DFT results

Calculations on orthorhombic W3Ta2Ge2Si8 (Fmm2, no. 42) with optB88-vdW yield a theoretical Eg of 0.00 eV.

Calculations on tetragonal TiZrO4 (I-4m2, no. 119) with LDA (VWN) yield a theoretical Eg of 2.19 eV. Experiment gives TiZrO4 (alloy, Pbcn) a band gap of 3.65 eV (diffuse reflectance at room temperature).

Calculations on monoclinic NiMnB2P2 (Pm, no. 6) with DFT (LDA) yield a theoretical Eg of 0.00 eV.

With PBE0@PBE, we obtain for P2SiWO8 (Pm) a theoretical Eg of 2.97 eV.

Calculations on SnSiO4 (Cmmm) (at 8 GPa) with GW (G0W0@PBE) yield a theoretical Eg of 4.26 eV.

Calculations on rhombohedral Sn2SiC2 (R3m, no. 160) with DFT-PBEsol yield a theoretical Eg of 0.00 eV.

Calculations on Ge2SiC (Cm) with WC yield a theoretical Eg of 0.00 eV.

With PBEsol0, we obtain for rhombohedral SnZn2GeO6 (R3, no. 146) a theoretical Eg of 3.93 eV.

Calculations on vacancy-ordered double perovskite Rb2TeCl6 (Fm-3m, no. 225) with rSCAN yield a theoretical Eg of 2.76 eV. Experimentally, Rb2TeCl6 (Fm-3m) has an optical gap of 2.38 eV (300 K, diffuse reflectance).

Calculations on tetragonal Ni5IrFe2 (I4/mmm, no. 139) (pressure: 16 GPa) with PBE+rVV10L yield a theoretical Eg of 0.00 eV.

Calculations on rhombohedral InGaO3 (R-3c, no. 167) with SCAN yield a theoretical Eg of 2.06 eV. Experiment gives InGaO3 (β-Ga2O3 type, C2/m) a band gap of 3.3 eV (approximate).

With hybrid DFT (HSE06), we obtain for Nb4TiCN4 (R3m) a theoretical Eg of 0.00 eV.

With AM05, we obtain for Pt2Hg2O7 (Fd-3m) a theoretical Eg of 0.00 eV.

With RPBE, we obtain for trigonal W4S3Se5 (P3m1, no. 156) (P3m1-ordered, unlike-pair fraction 30%) a theoretical Eg of 0.73 eV.

Calculations on hexagonal Ga2Ag3Au3 (P-6m2, no. 187) (at the lattice parameters of Au3Ag3Sn2) with DFT-PBEsol yield a theoretical Eg of 0.00 eV.

Calculations on orthorhombic Zr2SrBa3O8 (Amm2, no. 38) (uniaxially strained by +3% along [001]) with mBJ yield a theoretical Eg of 4.13 eV.

With HSE06@PBE, we obtain for tetragonal InLaSrO4 (I4mm, no. 107) a theoretical Eg of 4.52 eV.

With DFT (r2SCAN), we obtain for NaVS2 (R3m) a theoretical Eg of 0.21 eV.

Calculations on ScZnAlC2 (P-4m2) (at 6 GPa) with PBE0 yield a theoretical Eg of 2.12 eV.

With HSE06@PBE, we obtain for monoclinic Ta2Zn2O7 (C2/m, no. 12) a theoretical Eg of 5.35 eV.

Calculations on orthorhombic Sc2PCl (Fmmm, no. 69) (pressure: 3 GPa) with DFT (r2SCAN) yield a theoretical Eg of 0.00 eV.

Calculations on tetragonal Ge2SiN4 (I-42d, no. 122) with optB86b-vdW yield a theoretical Eg of 2.36 eV.

Calculations on hexagonal MoTaSe4 (P-6m2, no. 187) ((0001)-plane biaxial strain: +2%) with DFT (r2SCAN) yield a theoretical Eg of 0.00 eV.

Calculations on rhombohedral BiNaF4 (R-3m, no. 166) with HSE06@PBE yield a theoretical Eg of 6.05 eV.

Calculations on monoclinic NiCoZr2Si4 (Pm, no. 6) (+1.5% (001) biaxial strain, out-of-plane dimension fixed) with DFT (LDA) yield a theoretical Eg of 0.00 eV.

With PBEsol+U, we obtain for rhombohedral GaZnScO4 (R3m, no. 160) (at the lattice parameters of ScZnAlO4) a theoretical Eg of 2.94 eV.

With GW (G0W0@PBE), we obtain for monoclinic ZrS3 (P21/m, no. 11) (at the lattice parameters of TiS3) (remark: doubtful: the step to a band edge, which was taken from another method's bands, may not hold here) a theoretical Eg of 0.83 eV. When unstrained ZrS3 (monoclinic, P21/m) is measured, the optical gap is 2.17 eV (single crystal, optical transmission).

Calculations on rhombohedral Al2GaIn2P5 (R3m, no. 160) (uniaxially strained by +2.4% along [1-100]) with hybrid DFT (HSE06) yield a theoretical Eg of 1.82 eV.

With PBE0, we obtain for tetragonal Zr2N2O (I4/mmm, no. 139) a theoretical Eg of 3.42 eV.

Calculations on cubic BiTaK2O6 (Fm-3m, no. 225) with HSE06@PBE yield a theoretical Eg of 2.42 eV.

With DFT (LDA), we obtain for trigonal Si5C4Ge (P3m1, no. 156) (pressure: 12 GPa) a theoretical Eg of 0.00 eV.

With DFT-PBEsol, we obtain for tetragonal Ruddlesden-Popper Hf2Sr3O7 (uniaxially strained by -1% along [110]) a theoretical Eg of 3.62 eV.